Calculated properties

Calculations on ScHf2N2S2 (space group R-3m) with r²SCAN yield a computed Eg of 0.00 eV. Calculations on Ba4NaB3N6 (space group Im-3m, #229) with an estimate of Ce³⁺'s light (r²SCAN+U ΔSCF and a learned potential's force constants) yield an estimated Stokes shift of the Ce³⁺ emission of 0.27 eV and an estimated spectral width of each of the two luminescence bands of trivalent cerium at 300 K of 212 meV. Calculations on CsAlO4Te (space group Pna21, #33) with r²SCAN yield a magnetic moment per atom of 0.00 μB per atom. Calculations on CuLa2N3 (space group Immm, #71) with r²SCAN+rVV10 yield a V/N of 14.9 Å³ per atom. Calculations on a (100) slab of In7Cu8AcO16 (space group P2/m, #10) with r²SCAN yield a surface formation energy of 0.74 J m-2. Calculations on AuPdSb3 (space group Pm, #6) with r²SCAN yield a magnetic moment per atom of 0.00 μB per atom. With r²SCAN, we obtain for AlW4C3 (space group P63/mmc, #194) a ΔHf of -0.04 eV atom⁻¹. With r²SCAN, we obtain for NiSc (space group Pm-3m, #221) a ΔHf of -0.46 eV atom⁻¹. In experiments on it, the formation enthalpy is -89.4 kJ/mol (powder, direct synthesis calorimetry). With r²SCAN+U, we obtain for Ba3PdV4(PO4)8 (space group P1) (remark: the magnetic order is undecided) a largest atom-resolved magnetic moment of 0.82 μ_B, a magnetisation μ0M of 0.07 T and a magnetic energy difference ΔE = E_other − EFM (lowest-energy other order) of 0.0 meV per magnetic atom. With r²SCAN+rVV10, we obtain for potassium thiogallate (KGaS2) (space group I-42d, #122) a theoretical density of 2.92 g/cm³, a decomposition energy ΔEd (compound minus competing phases) of 56 meV per atom and an E_coh per atom of 3.72 eV atom⁻¹. Calculations on a (100) slab of Sn3Os8Ti5 (space group Pm-3m, #221) with r²SCAN+rVV10 yield a work function Φ of 4.13 eV. Calculations on Ca4Ga4Al2O14 (space group Cm, #8) with HSE06 yield a computed minimum direct energy gap of 4.46 eV, a computed electronic band gap Eg with SOC included of 4.46 eV, a theoretical density of 3.22 g/cm³ and a decomposition energy ΔEd (compound minus competing phases) of 20 meV per atom. Calculations on LaRbO2 (space group R-3m, #166) with HSE06 yield a computed minimum direct energy gap of 4.86 eV and a computed electronic band gap Eg with SOC included of 4.76 eV. With r²SCAN, we obtain for Sc3As2Te (space group I4/mmm, #139) a magnetic moment per atom of 0.00 μB per atom. Calculations on ZnMg3O4 (space group I4/mmm, #139) with r²SCAN yield a ΔHf of -2.62 eV atom⁻¹. With PBEsol, we obtain for WLaSbO6 (space group P212121, #19) an elastic shear modulus of 25 GPa and a Young's modulus of elasticity of 65 GPa.